Computed values

- SrMgO2 (space group Cmcm): DFT (PBEsol) atomic volume 13.8 Å3/atom
- C6H4BrNO3 (space group P2_1/c, no. 14): HSE06+D3 atomic volume 12.3 Å3/atom [lab value: volume 12.58 Å³/atom (293 K, diffraction)]
- Co2MnGa (space group P4/mmm), P4/mmm order with 67% unlike pairs: DFT (r2SCAN) atomic volume 11.6 Å3/atom
- Sc2Fe9Ga (space group P4/mmm, no. 123): DFT (PBEsol) atomic volume 12.6 Å3/atom